DFT results

[PET-OMat-S (machine-learned potential)] GaNiZr₄ in P4/mcc, #124, at 3 GPa: volume = 18.9 A^3/atom
[r²SCANh] Pb₃STeSe in C2/m, #12, +2.4% biaxial strain in the (100) plane: volume = 30.8 A^3/atom
[LDA] CI₄ in I4̄2m, #121 (remark: doubtful: it relaxed to a cell whose proportions differ from the given one's by over 8%): volume = 32.4 A^3/atom
[PET-OMat-S (machine-learned potential)] TiTaN in P4/nmm, #129: volume = 12.9 A^3/atom
[r2SCAN] AgCdY₁₀ in Cmmm, #65: volume = 30.6 A^3/atom
[HSE06] Ti₄C₃ in R3̄m, #166: volume = 11.4 A^3/atom
[PBEsol] Sn₄Au₃ in R3̄m, #166: volume = 23.5 A^3/atom
[r2SCAN] VNbS₅ in P4/nmm, #129: volume = 25.1 A^3/atom
[r²SCAN+D3(BJ)] GaSCl in Amm2, #38: volume = 25.8 A^3/atom
[vdW-DF-C09] AlNaSiS₄ in I4̄, #82: volume = 22.7 A^3/atom
[PBEsol] CrHfCN in P3m1, #156 (remark: not the ground state): volume = 10.4 A^3/atom
[rev-vdW-DF2] GaIn₂Se₂S in P3m1, #156, at 1 GPa: volume = 26.2 A^3/atom
[HSE06] Al₂HgPo₄ in I4̄, #82, +2% biaxial strain in the (001) plane: volume = 36.2 A^3/atom
[LAK] BiInKCs in R3m, #160, at 1.5 GPa: volume = 42.2 A^3/atom
[PET-OMat-S (machine-learned potential)] Pt₂CrV in P4/mmm, #123: volume = 13.9 A^3/atom
[PBEsol] Co₂Fe in Cmmm, #65 (remark: not the ground state): volume = 10.2 A^3/atom
[PBEsol] Sr3Ga2O6 in I4/mmm: volume = 13.5 A^3/atom
[rev-vdW-DF2] SnHfS₄ in C2/m, #12, +3% biaxial strain in the (100) plane: volume = 23.5 A^3/atom
[LDA] GaNiPdHf in F4̄3m, #216: volume = 14.4 A^3/atom
[HISS] Ti3TaC3 in Cmcm: volume = 11.4 A^3/atom
[SevenNet-l3i5 (machine-learned potential)] Co₃CrV₄ in P4/mmm, #123, -2% biaxial strain in the (001) plane: volume = 12.1 A^3/atom
[PBEsol] CuBiW2O8 in P1, at 5 GPa: volume = 12.5 A^3/atom [experiment: CuBiW2O8 (P1) at ambient pressure: volume 13.12 Å³/atom (diffraction)]
[SevenNet-l3i5 (machine-learned potential)] Hf₂AlLiO₆ in Pmm2, #25: volume = 12.9 A^3/atom
[GFN1-xTB (tight binding)] AgRh₇ in Fm3̄m, #225, -1.2% biaxial strain in the (001) plane: volume = 14.6 A^3/atom